Calculations on VWN₂ (Pmm2, No. 25) (under biaxial strain of +0.8% in the (001) plane) with DFT-PBE yield an average volume per atom of 9.7 Å³/atom.
Calculations on γ-vanadium dihydride (Fm3̄m, No. 225) with DFT (LDA) yield an average volume per atom of 5.9 Å³/atom. Measurements on it find a volume of 6.49 Å³/atom (diffraction).
Calculations on Sn2GeSi (R3m) (+1.2% biaxial strain in the (0001) plane) with DFT-PBE yield an average volume per atom of 29.5 Å³/atom.
With DFT-PBEsol, we obtain for MgZn₃O₄ (Cm, No. 8) (under biaxial strain of -2.4% in the (100) plane) an average volume per atom of 11.5 Å³/atom.